Simulation summary

* rock-salt ZnO (Fm-3m): r2SCAN+rVV10 volume 9.7 Å³ per atom [observed: ZnO (P63mc): volume = 11.90 Å³/atom (298 K, diffraction)]
* β-tin Si (I4₁/amd, tetragonal), -2.4% [110] uniaxial strain: PBEsol (remark: without LO-TO splitting) top optical phonon 362 cm⁻¹ [observed: unstrained Si (diamond, Fd-3m): highest zone-centre phonon = 520.2 cm⁻¹ (single crystal, 298 K, Raman scattering)]
* Zn₂GaIn₃O₈ (R3̄m, rhombohedral), biaxially strained by +1.2% in the (0001) plane: PET-OMat-S (machine-learned potential) energy relative to the unstrained cell 2.871 meV/atom, mean in-plane stress, positive in tension 2.927 GPa
* GeInGaSe₄ (I4̄m2, tetragonal), in the GeBiGaSe₄ lattice: PBEsol computed band gap 0.00 eV
* GeSi3O8 (Immm), +2.25% biaxial strain in the (001) plane: PBEsol energy relative to the unstrained cell 19.41 meV/atom, mean in-plane stress, positive in tension 16.12 GPa
* AgCuCl₂ (P3m1, trigonal), biaxially strained by +2.4% in the (0001) plane: AM05 computed smallest direct gap 0.773 eV
* InAgSe (Pmmm, orthorhombic), under 15 GPa pressure: r²SCAN computed band gap 0.00 eV
* Na₂ZnBr₄ (Pnma, orthorhombic), biaxially strained by -1.5% in the (001) plane: PET-OMat-S (machine-learned potential) volume 30.8 Å³ per atom [observed: unstrained Na2ZnBr4 (Pnma): volume = 29.81 Å³/atom (diffraction)]
* WMoS2Te2, sheet, +2.4% biaxial strain in its plane: PBEsol ionization potential 5.21 eV
* WMo (Imma, orthorhombic), +1.2% [010] uniaxial strain: PBEsol longest distance from W to its first shell of neighbours 2.743 Å, mean transverse strain -0.345 %
* LaYO₃ (P3̄m1, trigonal): AM05 (remark: doubtful: it includes the strain energy of another functional's geometry) energy of formation -3.60 eV per atom
* ZnHgSSe (R3m): Stillinger-Weber (force field) (remark: without LO-TO splitting) top optical phonon 409 cm⁻¹
* Al₂Ga₂P₃As (Pm, monoclinic), +1.6% [100] uniaxial strain: LDA hole mass (harmonic mean over directions) 0.287 m_e, energy relative to the unstrained cell 2.641 meV/atom, uniaxial stress, positive in tension 2.568 GPa
* Ga₆Se₅S (Cm, monoclinic): r2SCAN+D4 hole mass (harmonic mean over directions) 0.302 m_e
* cubic PbHfO₃ (Pm3̄m, cubic), input space group Pmmm, No. 47: r²SCAN energy relative to the Pm-3m structure 0.00 meV/atom
* Li2N2S3O3 (C2), +1% uniaxial strain along [100]: r²SCAN (remark: doubtful) hole mass (harmonic mean over directions) 2.001 m_e
* SbTaSe₄ (Cmmm, orthorhombic): PBE density of states within about 0.2 eV of the Fermi level 0.284 states/eV per atom
* BaSrTi₂O₆ (Fm3̄m, cubic), -0.8% [001] uniaxial strain: rigid-ion Morse (force field) energy relative to the unstrained cell 0.383 meV/atom, uniaxial stress, positive in tension -1.238 GPa
* NiSnP2O8 (C2/m): LDA volume 10.6 Å³ per atom
* V₄NbC₅ (I4/mmm, tetragonal): PET-OMat-S (machine-learned potential) bulk modulus 274 GPa
* AlCu (P6̄m2, hexagonal): LDA energy of formation -0.13 eV per atom [observed: AlCu (η2, C2/m): formation enthalpy = -39.9 kJ/mol]
* VCu₂Ge (P4/mmm, tetragonal): SevenNet-l3i5 (machine-learned potential) shear modulus (Hill average) 38.89 GPa, Young's modulus (Hill average) 107.7 GPa, elastic constant C11 190.5 GPa, elastic constant C12 167.4 GPa, elastic constant C13 128.3 GPa, elastic constant C33 186.4 GPa
* PbRuSe4 (Cmmm): r²SCAN (remark: doubtful: it includes the strain energy of another functional's geometry) energy of formation -0.01 eV per atom
* AlNbO₄ (P4̄m2, tetragonal): revPBE (remark: doubtful) mean electron mass 0.70 electron masses
* GaAl₂P₂As (P3m1, trigonal): LDA volume 20.8 Å³ per atom
* SnGeSb2Te5 (Cm), +2% biaxial strain in the (010) plane, other dimensions held: PBEsol (remark: doubtful) energy relative to the unstrained cell 6.061 meV/atom
* BaSrFeBiO₆ (F4̄3m, cubic), under 4 GPa pressure: HSE06 (remark: not the ground state) computed band gap 0.00 eV
* cubic perovskite BaZrO₃, +1% [111] uniaxial strain, lateral dimensions fixed: r²SCAN computed smallest direct gap 3.908 eV [observed: unstrained BaZrO3 (cubic perovskite, Pm-3m): smallest direct gap = 4.86 eV (UV-visible transmittance)]
* rock-salt LaN: PBE shear modulus (Hill average) 67.51 GPa, Young's modulus (Hill average) 171.2 GPa, elastic constant C11 205.4 GPa, elastic constant C12 81.58 GPa, elastic constant C44 71.51 GPa, Poisson's ratio (Hill average) 0.268
* Sb₂PI (P3m1, trigonal): r2SCAN+D3(BJ) density of states within about 0.4 eV of the Fermi level 0.406 states/eV per atom
* CdAs (P6₃/mmc, hexagonal): r²SCAN energy of formation 0.12 eV per atom
* YSc₂InN₄ (R3m, rhombohedral): PBEsol mean electron mass 0.41 electron masses